With HSE06@PBE, we obtain for the (11-20) surface of NaKCl2 [R-3m] (10.6 Å film) a calculated direct band gap of 5.565 eV. With DFT-PBEsol, we obtain for the titanium cobalt iridium antimonide Ti4Co3IrSb4 [#215] a ΔHf of -0.73 eV per atom. With PBE0, we obtain for Sb substituting for Se in Zn3SSeTe [P3m1] (1 in 4) (remark: doubtful) a cell spin magnetic moment of 0.000 μB and a max. atomic spin moment ms of 0.000 μB. Calculations on the calcium gallium arsenide CaGa2As2 [#166] with DFT-PBE yield a lattice parameter a of 4.044 Å and a c of 25.29 Å. With DFT-PBE, we obtain for Lu_Sr in fluorite-type SrCl2 (on 1 of 16 sublattice sites) a substitutional energy of 3.76 eV. With PBE+D3, we obtain for SnGe2 [P3m1] a near-Fermi-level density of states (DOS, window half-width ≈ 0.4 eV) of 0.080 states/eV per atom. With DFT-PBEsol, we obtain for Ru_Mo in a sheet of tungsten molybdenum oxide WMoO4 (on 1 of 6 sublattice sites) a lattice parameter a of 2.804 Å, a b-axis length of 4.897 Å, a thickness d from the bottommost to the topmost atom of 2.490 Å, an average bond length at the dopant site (6 nearest neighbors) of 2.175 Å and a per-atom area change ΔA/A0 of 0.911 %. Calculations on a (110)-oriented slab of Ti-Fe compound TiFe (thickness: approx. 12 Å) with DFT-PBEsol yield a workfunction of 4.53 eV. Calculations on the (001) face of niobium tungsten silicide NbW2Si6 [#69] (slab thickness = 20.5 Å) with PET-OMAD-S (machine-learned potential) yield a surface formation energy of 2.27 J/m². Calculations on the (110) surface of Hf4ZrC5 [C2/m] (12.3 Å film) with DFT-PBE yield a near-Fermi-level density of states (DOS, window half-width ≈ 0.2 eV) of 0.188 states/eV per atom. With DFT-PBEsol, we obtain for the (110) surface of gamma-TiAl [P4/mmm] (9.9 Å film) a surface formation energy of 1.80 J/m². With DFT-PBEsol, we obtain for the (010) surface of ZrTaN2 [C2/m] (7.6 Å film) a near-Fermi-level density of states (DOS, window half-width ≈ 0.2 eV) of 0.556 states/eV per atom. Calculations on Ge2Bi2Se5 [#164] with DFT (LDA) yield a mh* (harmonic average over directions) of 0.230 mₑ. With LAK, we obtain for AlIn2PAs2 [#8] (remark: doubtful: the result may owe much to the strain of another method's geometry) a calculated band gap Eg of 1.89 eV. Calculations on In2Cu2SSe3 [#5] with DFT-r2SCAN (remark: doubtful: so small a gap may close between the k-points) yield a calculated band gap Eg of 0.05 eV. As measured, CuInS0.5Se1.5 (alloy, I-42d) has a band gap of 1.0 eV (film, spray pyrolysis). With MACE-MPA-0 (machine-learned potential), we obtain for the (0001) face of gallium indium oxide GaInO3 [#148] (slab thickness = 4.7 Å) a surface formation energy of 1.26 J/m². With rev-vdW-DF2, we obtain for Nb_Ti in titanium molybdenum selenide TiMoSe4 [#187] (dopant: Nb, 11.1%) a near-Fermi-level density of states (DOS, window half-width ≈ 0.4 eV) of 0.338 states/eV per atom. With r2SCAN+rVV10, we obtain for Co3S4 [Fd-3m] a near-Fermi-level density of states (DOS, window half-width ≈ 0.4 eV) of 0.631 states/eV per atom. Calculations on the (101) face of ThCr2Si2-type Rh2BaAs2 (slab thickness = 11.5 Å) with DFT-r2SCAN yield a surface formation energy of 0.84 J/m². Calculations on Mg2Cl3Br [#187] with PET-OMAD-S (machine-learned potential) yield a mean atomic volume of 26.4 Å³ per atom. Calculations on neutral V_Al in D03 AlFe3 (Al-rich case, periodic cell with 32 atoms) with MACE-MPA-0 (machine-learned potential) yield a defect formation enthalpy ΔHf of 2.80 eV. With DFT-r2SCAN, we obtain for the molybdenum tantalum vanadium oxide MoTaV2O8 [#8] a mean atomic volume of 12.7 Å³ per atom. Calculations on the (001) face of orthorhombic NiGe [#62] (slab thickness = 11.7 Å) with DFT-PBEsol yield a near-Fermi-level density of states (DOS, window half-width ≈ 0.2 eV) of 0.484 states/eV per atom. Calculations on neutral Hf_i in lead hafnium titanium oxide Pb2HfTiO6 [#99] (30-atom simulation cell) with DFT-PBE yield a calculated E_LUMO − E_HOMO of 0.291 eV. With DFT (LDA), we obtain for Ba4ICl7 [#6] a conduction-band effective mass of 0.60 mₑ. With DFT-PBE, we obtain for the (110) face of VTiGe2Si2 [#22] (slab thickness = 8.4 Å) a workfunction of 4.10 eV. Calculations on neutral V_Pb (next to 6 Te) in MgPb3Se2Te2 [#166] (32-atom supercell, elemental reference states) with DFT-r2SCAN (remark: doubtful: it includes the strain energy of another functional's geometry) yield a defect formation enthalpy ΔHf of 1.72 eV. Calculations on the (100) face of Tl-In-Bi compound TlInBi2 [#51] (slab thickness = 4.8 Å) with SevenNet-0 (machine-learned potential) yield a surface formation energy of 0.16 J/m². Calculations on the (010) face of lead tin oxide PbSn3O8 [#65] (slab thickness = 10.3 Å) with PBE+D3(BJ) yield an ionisation energy of 7.17 eV. Calculations on zinc-blende BP [F-43m] with SevenNet-0 (machine-learned potential) yield a GH of 69.33 GPa, an E_VRH of 184.9 GPa, an elastic modulus C11 of 248.4 GPa, an elastic modulus C12 of 153.0 GPa, an elastic modulus C44 of 89.09 GPa and a νH of 0.333. In the lab, it shows a shear modulus of 136 GPa, a Young's modulus of 362 GPa (polycrystal, nanoindentation), a C11 of 315 GPa (293 K), a C12 of 100 GPa (zincblende, 298 K, Brillouin scattering), a C44 of 160 GPa (zincblende, 298 K, Brillouin scattering) and a Poisson's ratio of 0.19. Calculations on the (010) surface of Li2CuO2 [Immm] (5.6 Å film) with DFT-PBE yield an ionisation energy of 3.58 eV. With DFT (LDA), we obtain for a 2D form of orthorhombic GeSe (2-layer slab) (remark: doubtful) a cleavage energy of 0.42 J/m².